AM05 predicts that a Cl$_\text{C}$ center (site 1 of 2) in Ti$_8$C$_4$N$_3$O in R$\bar{3}$m (1 in every 8 substituted) (remark: doubtful: it includes the strain energy of another functional's geometry) has a substitutional energy of 2.93 eV.
r²SCAN gives Fe substituting for Co (next to 8 Co, 2 Mo and 2 Ti) in TiMoCo6 in P4/mmm (1 in 24) (remark: doubtful: the reference from which the result counts may be unsound) a substitutional energy of -0.66 eV.
HSE predicts that a neutral V$_\text{Pt}$ center (site 2 of 5) in Pt$_{12}$TaY$_3$ in P4/mmm (32-atom simulation cell) has a D(E) averaged from about 0.4 eV below to about 0.4 eV above E$_F$ of 0.374 states/eV per atom.
GGA-PBEsol predicts that SnCd$_2$GeP$_4$ in I$\bar{4}$ has an E$_f$ of -0.09 eV per atom.
HSE06+D3 predicts that a sheet of Hf4SnSe9Te in Cm (1 layer) has a computed min. direct gap of 1.090 eV.
rev-vdW-DF2 predicts that Ni substituting for Au in Au in Im-3m (6.25% Ni) has a D(E) averaged from about 0.4 eV below to about 0.4 eV above E$_F$ of 0.425 states/eV per atom.
HSE gives WCaBa$_2$O$_6$ in Fm$\bar{3}$m a computed min. direct gap of 4.366 eV. Measurements on WCaBa2O6 (I4/m) find an optical gap of 3.6 eV (at room temperature, from the onset of optical absorption).
DFT-LDA predicts that a Cd$_\text{In}$ center in Ga$_2$InN$_3$ in Pmn2$_1$ (1 in every 4 substituted) (remark: doubtful: it includes the strain energy of another functional's geometry) has a substitutional energy of 2.09 eV.
DFT-LDA predicts that ZnAu$_2$MgBa in I$\bar{4}$m2 (remark: doubtful: it includes the strain energy of another functional's geometry) has an E$_f$ of -0.52 eV per atom.
r²SCAN gives NbHf$_2$C$_3$ in P$\bar{3}$m1 a V/N of 12.0 Å³/atom.
GGA-PBEsol gives Nb substituting for Zr (3-fold site) in ZrMoCN in P3 (1 in 9) a substitutional energy of 0.26 eV.
HSE gives AgPt$_2$Se$_4$ in I4$_1$/amd a D(E) averaged from about 0.4 eV below to about 0.4 eV above E$_F$ of 0.420 states/eV per atom.
rVV10 gives a Ta$_\text{Sn}$ center (3-fold site) in Sn$_3$O$_4$ in P2$_1$/c (1 in every 12 substituted) (remark: doubtful: the cell isn't fully relaxed) a computed widest band gap in the vicinity of the Fermi level of 1.021 eV and a computed ε(lowest unoccupied) − ε(highest occupied) of 0.163 eV. As measured, Sn3O4 (P21/c) has a band gap of 2.61 eV (nanostructure, diffuse reflectance).
r2SCAN0 gives N substituting for O in Fr3OI in P63/mmc (1 in 6) a computed widest band gap in the vicinity of the Fermi level of 2.083 eV, a computed ε(lowest unoccupied) − ε(highest occupied) of 2.083 eV, a M$_{tot}$ per cell of 1 μB and a maximum local spin moment of 0.621 μB.
HSE gives an Ag$_\text{Cd}$ center in Cd$_2$RaSb$_2$ in P$\bar{3}$m1 (1 in every 12 substituted) (remark: doubtful: it includes the strain energy of another functional's geometry) a substitutional energy of 0.84 eV.
EAM (force field) predicts that the (010) AlTa$_3$ surface in Cmcm (4.7 Å thick) has a surface energy of 1.60 J m⁻².
r²SCAN predicts that the (010) BiScSr$_2$O$_6$ surface in P2$_1$/c (11.6 Å thick) has an IP of 6.15 eV.
r²SCAN gives the (110) Au$_2$La$_3$Si$_4$ surface in C2/m (7.9 Å thick) an E$_{vac}$ − E$_F$ of 3.18 eV.
PET-OMat-S (machine-learned potential) gives a neutral Co vacancy in MnCoPd6 in P4/mmm (32-atom cell, from the pure elements) an energy of formation of 0.86 eV.
rev-vdW-DF2 gives a Ti$_\text{Ta}$ center (site 2 of 2) in NbTaP$_2$ in C2 (11.1% Ti-doped) a computed ε(lowest unoccupied) − ε(highest occupied) of 0.000 eV.
HSE predicts that ZnPt$_2$Rh in Cmmm has a D(E) averaged from about 0.4 eV below to about 0.4 eV above E$_F$ of 0.564 states/eV per atom.
GGA-PBEsol gives InMn$_7$N$_2$ in P4/mmm (remark: doubtful) a D(E) averaged from about 0.4 eV below to about 0.4 eV above E$_F$ of 0.913 states/eV per atom, a spin polarization near E$_F$ of -21.42 % and a maximum local spin moment of 2.382 μB.
DFT-LDA gives the (10-11) surface of PtAu2 in P-3m1 (11.6 Å film) (remark: doubtful: it includes the strain energy of another functional's geometry) a surface energy of 1.97 J m⁻².
r²SCAN predicts that InTi$_3$ in Cmcm has a V/N of 18.0 Å³/atom.